CsYbS2 in R-3m, (11-20) surface, 5.9 Å film by DFT (PBEsol) → surface energy per unit area 0.67 J/m2
Y2IrNiAl intermetallic in Imm2, (100) face, 8.3 Å thin film by hybrid DFT (HSE06) → calculated band gap 0.00 eV
sodium copper zirconium sulfide NaCuZrS3 in Cmcm, Cd substitutional on Cu (Cd_Cu), sublattice concentration 1/6 by DFT-LDA → calculated largest E_g near the Fermi energy 0.655 eV, calculated HOMO-LUMO energy gap ΔE_HL 0.000 eV; vs experiment: undoped NaCuZrS3 (Cmcm): band gap 1.4 eV (powder, diffuse reflectance)
chromium sulfide Cr5S8 in C2/m, neutral Cr vacancy defect (v_Cr) (site 3 of 3), 26-atom simulation cell by hybrid DFT (HSE06) (remark: not the ground state; doubtful: the cells may be in different spin or electronic states, so their differences needn't come from the stated change) → density of states within about 0.4 eV of the Fermi energy 0.213 states/eV per atom, spin polarization P close to the Fermi level 87.24 %
monoclinic barium carbonate in P2_1/m, B substitutional on C (B_C), sublattice concentration 1/8 by GW (G0W0@HSE06) (remark: doubtful) → calculated largest E_g near the Fermi energy 4.066 eV
scandium silicide Sc3Si5 in P31m, neutral Si self-interstitial (Si_i), 24-atom simulation cell by AM05 (remark: doubtful: the average over energy may be far from the value at the Fermi level itself, and can even change the other way) → density of states within about 0.4 eV of the Fermi energy 0.407 states/eV per atom
magnesium vanadium oxide Mg2VO3 in Immm, neutral Mg vacancy defect (Va_Mg), 48-atom simulation cell by r2SCAN+rVV10 (remark: doubtful: the moment doesn't fit the electron count, so bands are partly filled on this k-mesh) → cell spin magnetic moment 0.535 μB, maximum local spin moment 2.265 μB
BaPdGeSi2 in I4mm, (100) face, 8.8 Å thin film by DFT (PBEsol) → surface energy per unit area 0.90 J/m2
Al5In3 intermetallic in Amm2 by DFT (PBEsol) → volume 20.7 Å3/atom
barium tantalum oxide Ba3Ta2O7 in I4/mmm, Nb substitutional on Ta (Nb_Ta), 12.5% Nb-doped by hybrid DFT (HSE06) → density of states within about 0.4 eV of the Fermi energy 0.201 states/eV per atom
V6GeSb in Pm-3, neutral Ge vacancy defect (Va_Ge), pure-element reservoirs, 32-atom supercell by hybrid DFT (HSE06) (remark: doubtful: it includes the strain energy of another functional's geometry) → formation energy 6.05 eV
HfCrS2Te2 in P2/m, isolated sheet, 2 ML by hybrid DFT (HSE06) → maximum local spin moment 3.029 μB
indium gallium aluminum phosphide InGa2Al2P5 in I-4m2, (100) face, 5.9 Å thin film by PET-OMAD-S (machine-learned potential) → surface energy per unit area 0.93 J/m2
tungsten molybdenum carbide WMoC2 in Imm2, Se substitutional on C (Se_C) (next to 4 Mo and 2 W), sublattice concentration 1/16 by DFT (r2SCAN) → a-axis lattice constant 2.943 Å, unit-cell edge length b 11.46 Å, cell length c 5.096 Å, average distance from the impurity site to the 6 nearest atoms 2.351 Å, change in average atomic volume 3.500 %
barium iridium boride BaIr2B2 in I4/mmm, Cl substitutional on B (Cl_B), sublattice concentration 1/10 by DFT-LDA → density of states within about 0.4 eV of the Fermi energy 0.308 states/eV per atom
Nb6MnRh intermetallic in Pm-3 by PBEsol+DMFT → largest long-lived d-shell local moment in the paramagnetic state 1.038 μB, largest instantaneous d-shell magnetic moment 2.421 μB